Computed values

Formula & Space group & System & Functional & Remark & Result & experiment \\
\hline
ordered In$_{0.5}$Al$_{0.5}$Sb & P$\bar{4}$m2 & at 2 GPa & DFT (PBEsol) & doubtful & average electron effective mass 0.13 m0 & - \\
Ta2RhTe6 & C2/m & - & rVV10 & - & ρ$_{calc}$ 8.201 g/cm3; average nearest-neighbor distance 2.736 Å; unit-cell edge length a 15.26 Å; lattice constant b 3.668 Å; cell length c 9.222 Å; lattice angle β of the conventional cell 105.1 deg & - \\
Mg$_4$PdAu$_2$ & R$\bar{3}$m & - & DFT-LDA & - & computed bandgap energy 0.00 eV & - \\
CsLuTe2 & P63/mmc & - & MACE-MPA-0 (machine-learned potential) & - & bulk modulus B 23 GPa & - \\
YbPt & Pm$\bar{3}$m & - & r2SCAN meta-GGA & doubtful & volume 20.3 A^3/atom & YbPt (Pnma): volume 20.63 Å³/atom (diffraction) \\
CuAgGa$_2$Se$_4$ & Aem2 & - & DFT (PBEsol) & - & enthalpy of formation -0.39 eV per atom & - \\
LiH$_4$PCO$_3$ & P2$_1$/c & +2.4% uniaxial strain along [010] & r2SCANh & - & computed bandgap energy 7.33 eV & - \\
ordered Sr$_{0.5}$Ca$_{0.5}$F$_2$ & P4/mmm & -1% biaxial strain in the (001) plane & HSE06 hybrid DFT & - & computed minimum direct band gap 9.110 eV; strain energy E$_s$ 1.488 meV atom⁻¹; mean in-plane stress (negative in compression) -1.598 GPa & - \\
PdCrSe$_4$ & P2/m & spins ferromagnetic & HSE06 hybrid DFT & - & net magnetic moment μ 0.45 μB per atom & - \\
HgMoF$_6$ & P6$_3$/mmc & - & rev-vdW-DF2 & - & computed bandgap energy 0.54 eV & - \\
BeMg2SeTe2 & Imm2 & +1.2% biaxial strain in the (010) plane & r2SCAN meta-GGA & - & median photon energy hν for optical transitions 5.775 eV; strain energy E$_s$ 1.984 meV atom⁻¹; mean in-plane stress (negative in compression) 0.975 GPa & - \\
MoPt$_2$ & Immm & +1% biaxial strain in the (010) plane & DFT (PBEsol) & - & volume 15.0 A^3/atom & unstrained MoPt2 (Immm): volume 15.06 Å³/atom (diffraction) \\
In$_6$TeSe$_2$S$_3$ & P3m1 & -3% uniaxial strain along [11-20], other dimensions held & HSE06+D3 & - & average nearest-neighbor distance 2.595 Å; shortest In nearest-neighbour distance 2.526 Å; largest In–ligand distance in the first coordination shell 2.793 Å & - \\
Y$_3$PtLi$_2$ & P$\bar{3}$m1 & on the lattice of Y3PtZn2 & r2SCAN meta-GGA & doubtful & average nearest-neighbor distance 3.002 Å & - \\
Sc5As4Te & Immm & - & r2SCAN meta-GGA & - & enthalpy of formation -1.57 eV per atom & - \\
BaAgSi6 & P4/mmm & - & DFT (PBEsol) & - & volume 19.1 A^3/atom & - \\
Cr$_4$Zn$_2$CP & P$\bar{3}$m1 & - & BLYP & doubtful & maximum site-projected spin moment 0.067 μB & - \\
CoNiCu3Al5 & P4mm & - & HSE06 hybrid DFT & - & enthalpy of formation -0.41 eV per atom & - \\
Y$_2$S$_3$ & Fddd & -1% biaxial strain in the (001) plane & r2SCAN meta-GGA & - & unit-cell edge length a 7.875 Å; lattice constant b 10.99 Å; cell length c 23.73 Å; ρ$_{calc}$ 3.546 g/cm3; average nearest-neighbor distance 2.716 Å; shortest Y nearest-neighbour distance 2.703 Å & unstrained Y2S3 (δ, P21/m): density 3.87 g/cm³ \\
RbCuF$_6$ & R$\bar{3}$ & - & GW (G0W0@r2SCAN) & - & computed minimum direct band gap 4.121 eV & - \\
SrMg$_2$Hg$_6$ & Immm & +3.6% biaxial strain in the (001) plane & HSE06 hybrid DFT & - & computed bandgap energy 0.00 eV & - \\
CuH$_3$NBr & P2$_1$ & - & DFT (PBEsol) & - & first-shell ⟨d⟩ at the Cu site 1.966 Å & - \\
Mn$_5$V$_3$ & Cmmm & - & PBEsol+DMFT & - & largest lasting magnetic moment of any d shell in the paramagnetic regime 3.185 μB; largest instantaneous d-electron local moment 3.457 μB & - \\
NaSbS$_2$ & C2/m & +1.5% biaxial strain in the (001) plane & PET-OMAD-S (machine-learned potential) & - & volume 23.0 A^3/atom & unstrained NaSbS2 (P-1): volume 23.95 Å³/atom (diffraction) \\